[r²SCAN+U] V2Mg2CuO8 (P21/c) (remark: with a line 94% as strong at 658 cm⁻¹): position of the strongest IR band = 809 cm-1
[r²SCAN+U] Cu5VO10As (P21/c) (remark: with a line 84% as strong at 705 cm⁻¹): position of the strongest IR band = 987 cm-1
[r²SCAN] FeSrSbO6 (P312): position of the strongest IR band = 494 cm-1, integrated molar absorption coefficient of the strongest IR line = 3077 km/mol per formula unit, summed intensity of all IR-active modes per unit volume = 60.77 km/mol per Å³, ratio of strongest-line to total infrared intensity (I_max/I_tot) = 42 %, highest zone-centre vibrational wavenumber excluding the longitudinal-optical (LO) shift = 678 cm-1
[r²SCAN+U] Fe2NiO4 (P4122): position of the strongest IR band = 560 cm-1, integrated molar absorption coefficient of the strongest IR line = 1591 km/mol per formula unit, summed intensity of all IR-active modes per unit volume = 75.89 km/mol per Å³, ratio of strongest-line to total infrared intensity (I_max/I_tot) = 29 %, highest zone-centre vibrational wavenumber excluding the longitudinal-optical (LO) shift = 704 cm-1; vs lab value: Fe2NiO4 (spinel, Fd-3m): highest zone-centre phonon 700 cm⁻¹ (powder, Raman)
[r²SCAN+U] Sr2CrO3Cl (P4/nmm) (remark: with a line 90% as strong at 375 cm⁻¹): position of the strongest IR band = 515 cm-1